| Compound | Symmetry | Method | Result | observed |
|---|---|---|---|---|
| C8H5BF3IO4 | P-1 | r2SCAN+rVV10 | VB1–VB2 splitting 0.12 eV | - |
| Cd2Cu2Sr3P4 | P-3m1 | DFT (r2SCAN) | convex hull distance ΔE_hull 17 meV per atom; atomization energy per atom 3.47 eV per atom; ρ 5.04 g/cm^3 | - |
| Co2LaSrSi2 | P4mm | DFT (r2SCAN) | number of 3p electrons per silicon atom in filled states 3.1; Si 3p-band center vs. EF (occupied states) -3.06 eV | - |
| LiPaTiS4 | Imma | DFT (r2SCAN) | magnetic polarization J 0.15 T; spin polarization at the Fermi level 100 % | - |
| SrAgGa4 | Cmcm | DFT (r2SCAN) | free-carrier plasma frequency 4.51 eV; root-mean-square Fermi velocity 7.61 ×10⁵ m/s; figure of merit ρ0λ 19.9 ×10⁻¹⁶ Ω m²; minimum plasma frequency 3.95 eV; maximum plasma energy ħω_p 5.40 eV; figure of merit ρλ along the optimal transport axis 14.6 ×10⁻¹⁶ Ω m² | - |
| TaAlBa2S6 | R-3m | DFT (r2SCAN) | ∂Eg/∂p -30.8 meV/GPa; calculated hydrostatic deformation potential of the gap (dE_g/dlnV) 1.91 eV; calculated aV (lowest direct gap) 1.91 eV; bulk modulus 61.8 GPa | - |
| La6FeBr10 | P41 | r2SCAN+rVV10 | mean atomic volume 30.1 Å3/atom | volume 30.09 Å³/atom (293 K, diffraction) |
| URb2Cl6 | P2_1/c | r2SCAN+U | mean atomic volume 34.7 Å3/atom | - |
| AuF2 | I4/mcm | r2SCAN shifted to the HSE06 gap+SOC | refractive index in the long-wavelength limit 2.36; ion-clamped dielectric constant 5.56; n(589 nm) 3.64; long-wavelength refractive-index anisotropy 0.337; refractive-index anisotropy at 589 nm 0.777; lowest photon energy with direct absorption coefficient α_dir ≥ 1 μm⁻¹ 1.73 eV | - |
| AmY3S6 | P2_1/m | DFT (r2SCAN) | mean Bader atomic volume of yttrium 14.5 Å^3; mean Bader atomic volume of americium 20.1 Å^3; mean Bader atomic volume of sulfur 28.8 Å^3 | - |
| Al4ZnAg | C2/m | DFT (r2SCAN) | wavelength at the reflectance minimum 720 nm; reflectance at the dip 80 % | - |
| PdCuSe4 | P2/c | DFT (r2SCAN) | absorption cross section per unit volume of a small sphere in water from 400 to 700 nm 15 μm²/μm³; absorption cross section per unit volume of a small sphere in water from 700 to 1350 nm 5.4 μm²/μm³ | - |
| PtPdNiTa | I-4m2 | DFT (r2SCAN) | E_f -0.55 eV per atom | - |
| C8H10O4 | P2_1/c | r2SCAN+rVV10 | electron m* at 2° relative to the a axis 1.4 m_e; conduction-band effective mass along b 2.7 m_e; conduction-band effective mass at 2° from the normal to the (001) plane 43 m_e | - |
| Ru2Ca3Ge7 | Cmmm | DFT (r2SCAN) | (ρλ)_max (worst transport axis) 45.8 ×10⁻¹⁶ Ω m² | - |
| Bi3CsSe5 | Pnma | r2SCAN+rVV10 | conduction-band effective mass along c 0.11 m_e; conduction-band effective mass along b 0.29 m_e | - |